| Compound | Symmetry | System | Functional | Result | experiment |
|---|---|---|---|---|---|
| Li₂AuGa | F4̄3m, cubic | P = 5 GPa | PBE | electronic DOS in a window of about ±0.2 eV centered on the Fermi energy 0.288 states/eV per atom; mean Fermi speed 10.62 10⁵ m/s | - |
| Zr2TiNiSi4 | Pm | -2% biaxial strain in the (010) plane | PBEsol | electronic DOS in a window of about ±0.2 eV centered on the Fermi energy 0.532 states/eV per atom; ΔE vs. the undeformed cell 9.116 meV/atom; half-trace of the in-plane stress tensor (compression negative) -4.497 GPa | - |
| aluminium diboride | P6/mmm, hexagonal | -3% (0001) biaxial strain | AM05 | electronic DOS in a window of about ±0.2 eV centered on the Fermi energy 0.126 states/eV per atom | - |
| LiAl₃ | I4/mmm, tetragonal | - | RPBE | electronic DOS in a window of about ±0.2 eV centered on the Fermi energy 0.348 states/eV per atom; mean Fermi speed 10.65 10⁵ m/s | - |
| MoReS₄ | - | two-dimensional crystal, ε_biax = +0.8% in plane | PBE | electronic DOS in a window of about ±0.2 eV centered on the Fermi energy 0.579 states/eV per atom; ΔE vs. the undeformed cell 1.306 meV/atom; avg. in-plane σ2D (tension > 0) 0.626 N/m | - |
| HfCoIr₂Si₄ | Pm, monoclinic | -3% (001) biaxial strain | PBEsol | electronic DOS in a window of about ±0.2 eV centered on the Fermi energy 0.384 states/eV per atom; ΔE vs. the undeformed cell 28.29 meV/atom; half-trace of the in-plane stress tensor (compression negative) -10.68 GPa | - |
| ordered Sn₀.₁₂₅Ge₀.₂₅Si₀.₆₂₅ | P3m1, trigonal | P = 2 GPa | SCAN | electronic DOS in a window of about ±0.2 eV centered on the Fermi energy 0.105 states/eV per atom | - |
| PtCu | P3m1 | +2.25% biaxial strain in the (0001) plane | SCAN | electronic DOS in a window of about ±0.2 eV centered on the Fermi energy 0.590 states/eV per atom | - |
| WGeSi | Cm, monoclinic | - | PBEsol | electronic DOS in a window of about ±0.2 eV centered on the Fermi energy 0.135 states/eV per atom | - |
| Mg₂Co₃Ni₃C₂ | Pmmm, orthorhombic | - | PBEsol | electronic DOS in a window of about ±0.2 eV centered on the Fermi energy 0.631 states/eV per atom; energy relative to the ordered P4̄m2 structure -7.099 meV/atom | - |
| Hf₂Nb₂CrN₅ | I4/mmm, tetragonal | +2.4% (001) biaxial strain | LDA | electronic DOS in a window of about ±0.2 eV centered on the Fermi energy 0.437 states/eV per atom; spin polarization near the Fermi level -0.21 %; largest on-site spin moment 2.114 μB | - |
| NiFe | Pm3̄m, cubic | - | r²SCAN | electronic DOS in a window of about ±0.2 eV centered on the Fermi energy 1.282 states/eV per atom; mean Fermi speed 3.163 10⁵ m/s; spin polarization near the Fermi level -78.44 %; largest on-site spin moment 3.096 μB | NiFe (alloy, Fm-3m): ordered moment = 2.6 μB (for Fe, neutron diffuse scattering) |
| CoTiCu₂ | Pmmm, orthorhombic | keeping the CoNiCu₂ lattice | PBEsol | electronic DOS in a window of about ±0.2 eV centered on the Fermi energy 0.675 states/eV per atom; mean Fermi speed 3.031 10⁵ m/s; spin polarization near the Fermi level -19.11 %; largest on-site spin moment 0.318 μB | - |
| WCo₂ | P3̄m1, trigonal | - | PW91 | electronic DOS in a window of about ±0.2 eV centered on the Fermi energy 1.276 states/eV per atom; mean Fermi speed 2.451 10⁵ m/s; spin polarization near the Fermi level -39.78 %; largest on-site spin moment 0.406 μB | - |
| TiSi | Cmmm | - | LDA | electronic DOS in a window of about ±0.2 eV centered on the Fermi energy 0.524 states/eV per atom | - |
| TaVRu₂ | P4/mmm, tetragonal | biaxially strained by -2.25% in the (001) plane, cell otherwise fixed | r²SCAN | electronic DOS in a window of about ±0.2 eV centered on the Fermi energy 0.774 states/eV per atom; mean Fermi speed 4.192 10⁵ m/s; ΔE vs. the undeformed cell 29.47 meV/atom; half-trace of the in-plane stress tensor (compression negative) -15.19 GPa | - |